Computed values

- NaHS (space group P4/nmm): BEEF-vdW (remark: doubtful: it relaxed to a cell whose proportions differ from the given one's by over 8%) ΔE_f -0.7 eV per atom; vs measured: NaHS (R-3m): formation enthalpy = -237.23 kJ/mol (298 K)
- Au6Cu2Zn (space group Fmmm): r²SCAN lattice parameter along the a axis 4.137 angstrom, lattice constant b 11.18 angstrom, c-axis length 12.29 angstrom, density 16.06 g/cm^3, avg. NN distance r_NN 2.670 angstrom
- CO2 (space group Pnma): r2SCAN+D3(BJ) (remark: doubtful: two programs disagree under rVV10) volume 14 Å³/atom; vs measured: CO2 (Pa-3): volume = 14.82 Å³/atom (150 K, diffraction)
- D019 Ti3Sn (space group P63/mmc): v2-sregTM (remark: doubtful: the average over energy may be far from the value at the Fermi level itself, and can even change the other way) DOS near E_F (about ±0.2 eV) 1.081 states/eV per atom
- In4AlP4Sb (space group Imm2): PET-MAD-S 1.6 (machine-learned potential) volume 26 Å³/atom
- MgScAl6 (space group P4/mmm), under biaxial strain of +1% in the (001) plane, other dimensions fixed: HSE06 DOS near E_F (about ±0.2 eV) 0.312 states/eV per atom
- SrTeWO6 (space group P3): MS2 electron band mass 1.90 m0
- NaLiPb2Cl6 (space group R3): LDA electron band mass 1.32 m0
- Ba4Zn6TlSiSn8 (space group I-42m): PBEsol ΔE_f -0.4 eV per atom
- CaBi2TiO6 (space group R3): QSGW calculated minimum direct band gap 4.899 eV, optical transition energy (median) 7.935 eV
- Nb2Ta3Mo4 (space group P-3m1): HISS volume 17 Å³/atom
- PuCoC2 (space group Amm2): LDA magnetic moment per atom 1.2 μB/atom
- GeSb2Te4 (space group R3m), +1.5% shear strain between [1-100] and [0001]: BEEF-vdW E(ε) − E(0) 0.177 meV/atom, shear stress 0.120 GPa
- C5H9NO3S (space group P1): HSE06+D3 (remark: doubtful) hole effective mass (harmonic mean over directions) 3.113 m0
- Na2ScPSe2S2 (space group P2/m): LDA electron band mass 0.25 m0
- Ru7Pt (space group P4/mmm): WC volume 14 Å³/atom
- Ba2BiPbS6 (space group P4/mmm): r²SCAN ΔE_f -1.0 eV per atom
- CaAu4Sn (space group F-43m): HSE06 (remark: doubtful: it includes the strain energy of another functional's geometry) ΔE_f -0.4 eV per atom
- C2H6Br5SeTa (space group Cmc21), at a pressure of 4 GPa: PET-OMat-S+D3(BJ) (machine-learned potential) minimum optical phonon frequency ω_min at the Γ point (imaginary modes negative) 16.10 cm^-1
- AuCu3-type USn3: PBEsol+U (remark: not the ground state; doubtful) magnetic moment per atom 0.3 μB/atom
- Sr3SnF2 (space group Cmcm), at 1 GPa: PBEsol absorption edge at α = 10 μm⁻¹ 1.323 eV, 589 nm reflectivity 43.91 %, 589 nm refractive index 3.327, 589 nm extinction coefficient 2.237, 193 nm refractive index 0.850, 193 nm extinction coefficient 0.999
- FeGa6Ge2 (space group P-62m): HSE06 ΔE_f 0.2 eV per atom
- SrAuP (space group I-4m2): HSE06 DOS near E_F (about ±0.2 eV) 0.090 states/eV per atom, shear modulus (VRH average) 33.57 GPa, E_VRH 86.79 GPa, stiffness matrix element C11 124.1 GPa, stiffness matrix element C12 34.10 GPa, stiffness matrix element C13 41.42 GPa
- As6WO12 (space group R-3): r²SCAN ΔE_f -1.5 eV per atom
- Zr3Fe8Zn (space group R3m), spin polarization neglected: OFR2 (remark: doubtful: it includes the strain energy of another functional's geometry) relative energy vs. the run started from ferromagnetic order 269.4 meV per Fe atom
- In3Ga5Sb5As3 (space group Pmm2), (100)-plane biaxial strain: +0.5%: PET-MAD-S 1.6 (machine-learned potential) E(ε) − E(0) 0.422 meV/atom, direction-averaged in-plane stress σ_ip (positive for tension) 0.491 GPa
- MgZn2S3 (space group I-4m2): PBEsol calculated energy band gap 2.4 eV
- Au6InAl (space group P4/mmm): HSE06 ΔE_f -0.2 eV per atom
- CoPt5Si3 (space group I-4m2): PET-OMat-S (machine-learned potential) minimum optical phonon frequency ω_min at the Γ point (imaginary modes negative) 69.05 cm^-1
- Cs3SO4F (space group P-43m): PBEsol (remark: without LO-TO splitting) highest phonon wavenumber at q = 0 (without LO–TO splitting) 1035 cm^-1
- RaCrS2 (space group P4/nmm), spin-polarized, FM: LDA DOS near E_F (about ±0.4 eV) 0.279 states/eV per atom, spin polarization near the Fermi level 60.44 %, maximum site-projected spin moment 3.472 μ_B
- FeTa2TeS5 (space group Cm): LDA (remark: doubtful: it includes the strain energy of another functional's geometry) ΔE_f -0.9 eV per atom